{"compound": "Al2Yb", "space_group": "#227", "method": "DFT (PBE)", "formation energy [eV per atom]": -0.42}
{"compound": "GaCl3", "space_group": "#12", "method": "PBE0", "formation energy [eV per atom]": -1.25, "experiment": "formation enthalpy -525 kJ/mol (298 K, thermochemical tables)"}